First-principles data

HSE06@PBE predicts that the (11-20) face of Tl3AsSe3 (thallium arsenic selenide) [R3m, no. 160] (d_slab = 9.8 Å) has a calculated electronic band gap of 1.79 eV. Experiment gives bulk Tl3AsSe3 (R3m) a band gap of 1.3 eV.
HSE06 predicts that ordered Mg0.5Zn0.5Se(010) [Pna21, no. 33] (d_slab = 8.2 Å) has a calculated electronic band gap of 3.48 eV.
LDA gives the (100) face of Pt2PdB (platinum palladium boride) [Cmcm, no. 63] (d_slab = 8.4 Å) a calculated electronic band gap of 0.00 eV.
BLYP predicts that the (001) surface of CaNbO3 [Pnma] (8.2 Å film) has a calculated electronic band gap of 0.00 eV.
HSE06 predicts that the (110) face of Au-Ga compound AuGa [Pnma, no. 62] (d_slab = 6.2 Å) has a calculated electronic band gap of 0.00 eV. In experiments on bulk AuGa (B31, Pnma), the band gap is 0 eV (a metal, no gap).
HSE06 gives PdSbF6(001) [Fm-3m, no. 225] (d_slab = 4.2 Å) a calculated electronic band gap of 0.00 eV.
HSE06 gives the Mg-Y-Au compound Mg3Y2Au4 [P-3m1, no. 164] a calculated electronic band gap of 0.00 eV.
HISS gives orthorhombic silver indium diselenide(100) (d_slab = 14.6 Å) a calculated electronic band gap of 1.81 eV. In experiments on bulk AgInSe2 (I-42d), the band gap is 1.19 eV (optical transmission edge).